Simulation summary

## O4TiW in No. 65, +3% axial strain in the [001] direction
PBEsol results
density of states within about 0.2 eV of the Fermi level: 0.646 states/eV per atom
energy relative to the unstrained cell: 8.274 meV/atom
uniaxial stress, positive in tension: 8.112 GPa

## CoFeNi in No. 44, +3% uniaxial deformation along [010], cell otherwise fixed
PET-OMat-S (machine-learned potential) results
energy relative to the unstrained cell: 2.021 meV/atom
uniaxial stress, positive in tension: -0.553 GPa

## O2Se in No. 26
HSE06@PBE results
calculated smallest direct gap: 5.199 eV

## CdNiO6Si2 in No. 15
HSEsol results
magnetic moment: 0.2 μB/atom

## CrI3, 2D form, biaxial strain ε∥ = +3%
WC results
magnetic moment: 0.8 μB/atom

## Fe3Pt6Ni2Ag in C2/m, +2.4% biaxial strain in the (010) plane
PBE results
volume: 15 Å³/atom

## BSi2Ti6 in No. 189, +1.5% shear deformation between [1-100] and [0001]
PBE results
density of states at the Fermi level: 0.608 states/eV per atom
energy relative to the unstrained cell: 1.218 meV/atom
shear stress: 1.768 GPa

## AlIn5N6 in No. 115, +0.75% isotropic strain within the (001) plane
r2SCAN results
lattice constant a: 3.479 Å
lattice constant c: 14.59 Å
density: 6.441 g/cm³
mean distance to the nearest neighbour: 2.108 Å
shortest distance from N to its first shell of neighbours: 1.955 Å
longest distance from N to its first shell of neighbours: 2.166 Å

## O3-CoLiO2, -1.5% isotropic strain within the (11-20) plane
PET-MAD-S 1.6 (machine-learned potential) results
remark: without LO-TO splitting
highest zone-center phonon: 606 cm-1
experiment: unstrained CoLiO2 (rhombohedral layered, R-3m): highest zone-centre phonon = 595 cm⁻¹ (Raman spectroscopy)

## CuO3Ta in No. 167
PBE results
electron effective mass: 0.59 m_e

## GePb3Te4 in No. 123
LDA results
calculated smallest direct gap: 0.363 eV

## CN2PbTi2 in No. 156
MACE-MPA-0 (machine-learned potential) results
formation energy: -0.6 eV/atom